First-principles data

## S7TeW3Zr (P3m1)
r2SCAN+D3(BJ) results
volume: 20 A^3/atom

## WTi2Se6 (P-6m2)
rev-vdW-DF2 results
volume: 22 A^3/atom

## PdPbI6 (R-3m)
r2SCAN-L results
volume: 43 A^3/atom

## C4GeSi4Sn (Cm), biaxial ε∥ = -1.2%, (010) plane
DFT-r2SCAN results
volume: 13 A^3/atom

## TaPd intermetallic (P4/nmm)
vdW-DF3-opt1 results
volume: 16 A^3/atom

## NaGaCr2O8 (sodium gallium chromium oxide) (C2/m)
DFT-r2SCAN results
volume: 13 A^3/atom

## Nb5Mn4Ru intermetallic (P4/mmm), biaxial ε∥ = +3%, (001) plane
DFT-PBEsol results
volume: 15 A^3/atom

## Ca2PbO3 (calcium lead oxide) (P-3m1)
DFT (LDA) results
volume: 14 A^3/atom

## Ti3ZrBi2P2 (titanium zirconium bismuth phosphide) (P-3m1), P3m1 chemical order, 4% hetero-pairs
PET-OMat-S (machine-learned potential) results
volume: 20 A^3/atom

## SrZnIn3 intermetallic (I4mm)
DFT-HSE06 results
volume: 26 A^3/atom

## Pb4Se3SrTe2 (Cm)
PET-OMat-S (machine-learned potential) results
volume: 33 A^3/atom

## Ti2FeIr intermetallic (P4/mmm)
DFT-PBEsol results
volume: 14 A^3/atom

## Sc2Pd4ZnIn intermetallic (R-3m), biaxial ε∥ = -0.75%, (11-20) plane
DFT-r2SCAN results
volume: 17 A^3/atom

## rock-salt ZnS (Fm-3m)
DFT-r2SCAN results
volume: 16 A^3/atom
lab value: ZnS (4-layer polytype, P63mc): volume 19.81 Å³/atom (diffraction)

## CrCu2Se4Si (Pmn21)
PET-OMat-S (machine-learned potential) results
volume: 22 A^3/atom

## C40 CrSi2 (P6222)
WC results
volume: 12 A^3/atom
lab value: volume 12.02 Å³/atom (diffraction)